Computed values

monoclinic strontium cobalt tungstate
functional: HSE06
calculated max. energy gap near E$_F$: 2.698 eV
calculated energy gap between occupied and unoccupied states: 2.698 eV
maximum atom-resolved spin moment: 2.704 μB
lab value: ordered moment 2.35 μB (powder, for Co, 4 K, neutron diffraction)

monoclinic AlBN$_2$ (space group Pc), (010) surface plane, 16.9-Å-thick slab
functional: HISS
calculated band gap E$_g$: 4.69 eV

zinc blende mercuric sulfide, substitutional rhenium on the mercury site (Re$_{\mathrm{Hg}}$), 1 out of 16
functional: SG4
remark: doubtful
substitution energy: 2.05 eV

orthorhombic silver potassium carbonate (KAgCO$_3$) (space group Pcca), neutral carbon vacancy (V$_{\mathrm{C}}$), 24-site supercell
functional: PBEsol+SOC
net spin magnetization integrated over the cell: 1.999 μB
maximum atom-resolved spin moment: 0.930 μB
largest single-atom μ$_{orb}$ (magnitude): 0.006 μB

Sc$_3$Rh$_2$, film with its surfaces parallel to the (0001) planes, around 11 angstroms thick, outermost scandium swapped out for hafnium
functional: PBEsol+DMFT
calculated band gap E$_g$: 0.00 eV

trigonal Ta$_2$CrSe$_4$Te$_2$ (space group P3m1), substitutional chlorine on the selenium site (Cl$_{\mathrm{Se}}$) (site 4 of 4), 25% Cl doping
functional: r2SCAN+rVV10
remark: not the ground state; doubtful
density of states within about 0.4 eV of the Fermi energy: 0.397 states/eV per atom

Sc2PdCuAl4 (space group Amm2)
functional: HSEsol
density of states within about 0.4 eV of the Fermi energy: 0.247 states/eV per atom

cubic Ni$_7$Sn (space group Fm$\bar{3}$m), substitutional manganese on the nickel site (Mn$_{\mathrm{Ni}}$) (next to 12 Ni), 1 out of 28
functional: LDA (VWN)
remark: doubtful
net spin magnetization integrated over the cell: 7.977 μB

tetragonal AlTiTaO$_6$ (space group P4$_2$nm), (100) surface plane, 4.6-Å-thick slab
functional: r2SCAN
ionization potential: 8.30 eV

thortveitite-type dicalcium diarsenate (space group C2/m), (110) surface plane, 11.1-Å-thick slab
functional: HISS
remark: doubtful: the cells may differ in a second way, such as a distortion that only some of them made, so their differences needn't come from the stated change
calculated E$_g$ (direct): 6.686 eV

Hf4NiGe4 (space group C2/m)
functional: PET-OMat-S (machine-learned potential)
lowest zone-center optical phonon frequency (negative if imaginary): 71.70 cm^-1

monoclinic Ga$_2$AlP$_2$Sb (space group Cm), (010) surface plane, 4.0-Å-thick slab
functional: r2SCAN
calculated E$_g$ (direct): 2.054 eV

trigonal MgLa$_3$Al$_2$ (space group P$\bar{3}$m1), substitutional zirconium on the lanthanum site (Zr$_{\mathrm{La}}$) (next to 4 Al and 4 Mg), 1 out of 18
functional: rev-vdW-DF2
density of states within about 0.4 eV of the Fermi energy: 0.731 states/eV per atom

tetragonal Mg$_2$NiIn$_8$ (space group P4/mmm), neutral boron interstitial defect (B$_{\mathrm{i}}$), 33-atom cell, μ$_i$ = μ$_i$(pure element)
functional: r2SCAN
defect formation enthalpy ΔH$_f$: 1.84 eV

Mg2LaZn2Sn2, (11-20) film, about 9 Å thick (on the ordered crystal's own axes), with Cd for the outermost Mg
functional: PBEsol
remark: doubtful: the cells may differ in a second way, such as a distortion that only some of them made, so their differences needn't come from the stated change
density of states within about 0.2 eV of the Fermi energy: 0.360 states/eV per atom

orthorhombic TiAl$_2$ (space group Pmmn), neutral aluminum-on-titanium antisite defect (Al$_{\mathrm{Ti}}$), 24-atom supercell, Al-rich conditions
functional: MACE-MPA-0 (machine-learned potential)
defect formation enthalpy ΔH$_f$: -0.34 eV

Fe2Ni7 (space group P-31m), (0001) surface, 6.0 Å film
functional: r2SCAN+rVV10
calculated band gap E$_g$: 0.00 eV

hexagonal CaZnSi (space group P6$_3$/mmc), substitutional lithium on the zinc site (Li$_{\mathrm{Zn}}$), 1 out of 8
functional: PBEsol
substitution energy: 0.45 eV

trigonal NaLiCuF$_6$ (space group P312)
functional: r2SCAN+D3(BJ)-ATM
net magnetization: 0.11 μB/atom

monoclinic Sc$_3$Ag$_2$Ga$_4$ (space group C2/m)
functional: PBEsol
E$_{form}$: -0.54 eV/atom

monoclinic MgPbS$_2$ (space group C2/m), (100) surface plane, 22.5-Å-thick slab
functional: mBEEF
remark: doubtful: it includes the strain energy of another functional's geometry
specific surface energy: 0.12 J m-2

monoclinic Sn$_5$Ge$_5$Si$_2$ (space group Pm), substitutional aluminum on the germanium site (Al$_{\mathrm{Ge}}$) (next to 2 Ge and 2 Sn), 1 out of 10
functional: r2SCAN
density of states within about 0.4 eV of the Fermi energy: 0.152 states/eV per atom

cubic IrRhZnSi (space group F$\bar{4}$3m), (110) surface plane, 10.4-Å-thick slab
functional: BEEF-vdW
density of states within about 0.2 eV of the Fermi energy: 0.391 states/eV per atom

orthorhombic Ti$_3$MoIr (space group Cmcm)
functional: PBEsol
cell volume per atom: 15.1 Å^3/atom